SrSnO₃ [Imma], titanium replacing strontium (Ti_{Sr}), on 1 of 8 sublattice sites; r2SCAN meta-GGA; theoretical width of the largest electronic gap close to E_F 1.338 eV; theoretical highest occupied to lowest unoccupied eigenvalue gap 0.710 eV; vs experiment: undoped SrSnO3 (Pnma): band gap 4.16 eV
BaNb₂O₆ [Pbam]; DFT-LDA; theoretical width of the largest electronic gap close to E_F 2.509 eV; theoretical highest occupied to lowest unoccupied eigenvalue gap 2.509 eV; vs experiment: BaNb2O6 (C2221): band gap 3.84 eV (powder, diffuse reflectance)